formula & space group & functional & elastic stiffness coefficient c$_{33}$ [GPa] & elastic stiffness coefficient c$_{44}$ [GPa] & elastic stiffness coefficient c$_{66}$ [GPa] & experimental value \\
\hline
alpha-Zr & - & PBE0 & 177 & 55.5 & 56.5 & C33 164.8 GPa (single crystal, ultrasonic), C44 32.14 GPa (hcp, single crystal, 298 K), C66 43.2 GPa (α, single crystal, 73 K) \\
CdCr$_{2}$Se$_{4}$ spinel & - & MS2 & 99.8 & 37.9 & 37.9 & - \\
face-centered cubic Pt & - & optB88-vdW & 298 & 52.8 & 52.8 & C44 77 GPa (fcc) \\
Ti$_{2}$AlN MAX phase & - & optB88-vdW & 284 & 125 & 119 & - \\
YNi$_{2}$B$_{2}$C & I4/mmm & HSE06 & 254 & 68.1 & 123 & C33 256.1 GPa (77 K, ultrasonic phase method), C44 67 GPa (single crystal, 300 K, ultrasonic time of flight), C66 140 GPa (77 K, ultrasonic phase method) \\
rock-salt CsF & Fm-3m & HSE06 & 40.4 & 8.1 & 8.1 & C44 7.03 GPa (NaCl structure, single crystal, 298 K, adiabatic, ultrasonic) \\
fluorite-type SrCl$_{2}$ & - & PBE & 66.9 & 8.5 & 8.5 & C44 9.45 GPa (fluorite, single crystal, 300 K, ultrasonic) \\
B6O & R-3m & HSE06+D3 & 501 & 194 & 251 & - \\
Ti$_{2}$GaN MAX phase & - & revPBE & 267 & 115 & 108 & - \\
wulfenite (PbMoO$_{4}$) & I4$_{1}$/a & B3LYP & 87.7 & 23.1 & 30.2 & C33 92 GPa (ultrasound velocities), C44 26.7 GPa (experiment of Coquin 1971), C66 35.4 GPa (wulfenite, single crystal, 298 K) \\
Ti$_{2}$AlC MAX phase & - & r²SCANh & 304 & 123 & 132 & - \\
orthorhombic LaGaO$_{3}$ & Pnma & PBE0 & 332 & 104 & 106 & - \\
WB4 & P63/mmc & PBE+D3 & 1010 & 170 & 225 & - \\
Cr2AlC MAX phase & P63/mmc & rVV10 & 349 & 132 & 134 & - \\
KF & Fm-3m & HSE06 & 65.5 & 14.0 & 14.0 & C44 12.32 GPa (single crystal, 300 K) \\
bismuthinite (Bi$_{2}$S$_{3}$) & - & revTPSS & 62.7 & 32.8 & 11.9 & - \\
alpha-Ti & P6$_{3}$/mmc & PBE & 188 & 44.1 & 47.7 & C33 180.7 GPa (hcp, single crystal, 298 K), C44 46.7 GPa (hexagonal, single crystal, 293 K), C66 35.2 GPa (single crystal) \\
YAl$_{2}$ & Fd-3m & vdW-DF3-opt2 & 178 & 57.9 & 57.9 & - \\
LiGaO2 & Pna21 & HSE06 & 162 & 54.4 & 55.6 & - \\
NaSi3BO8 & P-1 & rVV10 & 119 & 56.7 & 37.3 & - \\
thenardite-type Cd$_{2}$SiO$_{4}$ & - & HSE06+D3 & 303 & 24.6 & 43.7 & - \\
Pb & Fm-3m & PBE & 47.7 & 16.8 & 16.8 & C44 14.4 GPa (fcc, single crystal, 298 K) \\
EuB6 & Pm-3m & LDA & 475 & 65.5 & 65.5 & C44 60 GPa (single crystal, 200 K, ultrasonic) \\
scheelite-type LiGdF$_{4}$ & - & BEEF-vdW & 135 & 35.5 & 28.5 & - \\
fluorite CdF$_{2}$ & Fm-3m & r²SCAN+D3 & 194 & 24.9 & 24.9 & C44 21.75 GPa \\
InVO$_{4}$ & Cmcm & r2SCAN & 155 & 48.7 & 36.5 & - \\
alpha-NbO$_{2}$ & - & BEEF-vdW & 333 & 85.4 & 55.1 & C33 388 GPa (295 K, ultrasonic velocities), C44 94 GPa (295 K, ultrasonic velocities), C66 57 GPa (295 K, ultrasonic velocities) \\
forsterite (Mg$_{2}$SiO$_{4}$) & - & revPBE & 283 & 69.4 & 54.7 & - \\
LiCaAlF$_{6}$ & P-31c & r²SCAN0 & 117 & 55.9 & 40.7 & - \\
B1 KCl & - & LAK & 58.2 & 6.8 & 6.8 & C44 6.29 GPa (single crystal, 300 K) \\
rock-salt LaS & - & B3LYP & 176 & 23.7 & 23.7 & - \\
szomolnokite (FeSO$_{4}$·H$_{2}$O) & C2/c & vdW-DF2 & 63.0 & 21.7 & 28.8 & - \\